DFT results

Experimentally, Ga2Se3 (Cc) has a = 6.661, b = 11.652, c = 6.649 Å (X-ray powder diffraction, on the paper's own axes). r2SCAN predicts that β-Ga₂Se₃ in Cc has a ρ of 4.935 g/cm^3, an avg. NN distance r_NN of 2.382 angstrom, a unit cell dimension a of 11.78 angstrom, a lattice parameter b of 6.762 angstrom, a c-axis length of 7.398 angstrom and a cell angle beta (conventional cell) of 120.7 °.
PBEsol predicts that monoclinic In₆P₃Sb₂As in C2/m has a ρ of 6.614 g/cm^3, an avg. NN distance r_NN of 2.768 angstrom, a unit cell dimension a of 6.828 angstrom, a lattice parameter b of 11.85 angstrom, a c-axis length of 7.200 angstrom and a cell angle beta (conventional cell) of 108.5 °.
r2SCAN predicts that rhombohedral Cu₅Mg in R32 has a ρ of 7.642 g/cm^3, an avg. NN distance r_NN of 2.551 angstrom, a unit cell dimension a of 4.505 angstrom, a c-axis length of 12.69 angstrom and an average Mg-site bond length (12 nearest neighbors) of 2.604 angstrom.
PBEsol gives Sr5EuMg2Ag4 in I4/mmm a ρ of 4.937 g/cm^3, an avg. NN distance r_NN of 3.345 angstrom, a unit cell dimension a of 5.457 angstrom, a c-axis length of 24.18 angstrom and an average Eu-site bond length (14 nearest neighbors) of 3.508 angstrom.